Calculated properties

formula	space group	measured	functional	result
Ba$_3$ZrF$_{10}$	Cmcm, orthorhombic	-	r2SCAN meta-GGA	modulus of rigidity (G) 27 GPa; elastic modulus 71 GPa
LaTaON2	Fmmm	LaTaON2 (alloy, C2/m): band gap 1.9 eV (optical measurement)	HSE06 hybrid DFT	calculated band gap 1.6 eV
Na$_3$Ti$_8$O$_{16}$	Pm, monoclinic	-	r²SCAN+DMFT at 600 K with no U on the anions	ratio of DMFT to DFT optical spectral weight up to 0.5 eV 55 %; daylight transmittance of a 10 nm film of the metal from dynamical mean-field theory 93 %; share of incident solar energy absorbed by a flat surface in DMFT 84.3 %; DMFT absorption coefficient at 5000 nm 11.2 per μm; DMFT-calculated reflectivity R at λ = 5000 nm 48 %; PM-phase bandgap E$_g$ in the DMFT calculation of optical spectra 0.0 eV
β-niobium subcarbide	P$\bar{3}$1m, trigonal	-	r2SCAN meta-GGA	lowest principal value of ρ$_e$-ph at 300 K from r2SCAN with any correction for spin-orbit interaction 30.50 μΩ·cm
Lu$_2$CoAl$_3$	P6$_3$/mmc, hexagonal	-	r2SCAN meta-GGA	average volume per atom 18 Å^3/atom
Y$_5$Al$_2$O$_2$	Imma, orthorhombic	-	phonons alone in r²SCAN, at 300 K	electron MFP at 300 K (r²SCAN, incl. SOC correction if any) 3.0 nm; resistivity due to phonon scattering at 300 K, calculated with the r2SCAN functional and any correction for spin-orbit interaction 124.19 μΩ·cm
BaAuSi	P2$_1$3, cubic	-	r2SCAN meta-GGA	calculated band gap 0.0 eV
Sc$_2$CuSe	Cmcm, orthorhombic	-	r2SCAN meta-GGA	modulus of rigidity (G) 47 GPa; elastic modulus 119 GPa